ZnTe (F-43m) by PET-OMat-S (machine-learned potential) -> volume per atom 29.5 A^3/atom; vs experiment: volume 28.08 Å³/atom (diffraction)
Zn4Ca3BaGe4 (C2/m) by HISS -> volume per atom 23.4 A^3/atom
SnMg2SiP4 (I-4) by PET-OMAD-S (machine-learned potential) -> volume per atom 22.7 A^3/atom
InRh2Mn (R-3m) by rMS-RPBEl -> volume per atom 15.3 A^3/atom
Hg2Cd4S4TeSe (P1), ε_biax = +4.5% in the (001) plane by DFT (LDA) -> volume per atom 27.6 A^3/atom
FeMoV2 (Fm-3m) by DFT-r2SCAN -> volume per atom 12.8 A^3/atom
Zn2Cd2CaTe5 (R3m), +1.5% [0001] uniaxial strain by DFT-r2SCAN -> volume per atom 34.2 A^3/atom
V2Ti (Cmmm) by DFT-HSE06 -> volume per atom 14.4 A^3/atom
TaTi2GeSi5 (C2) by r²SCAN+SOC -> volume per atom 14.4 A^3/atom
NiPdGeSi (Pmc2_1) by AM05 -> volume per atom 13.8 A^3/atom
AgPdY2 (P4/mmm) by BLYP+U -> volume per atom 24.0 A^3/atom
GaB2NAs2 (P3m1) by DFT-PBEsol -> volume per atom 13.1 A^3/atom
Hf10ZnCd (I4/mmm) by DFT-r2SCAN -> volume per atom 21.5 A^3/atom
ordered Mg0.5Cd0.5Se (Pc) by DFT-PBEsol -> volume per atom 25.7 A^3/atom
AlCuRu (P-3m1) by r²SCAN-L -> volume per atom 13.0 A^3/atom
RhPt (R-3m) by OFR2 -> volume per atom 14.3 A^3/atom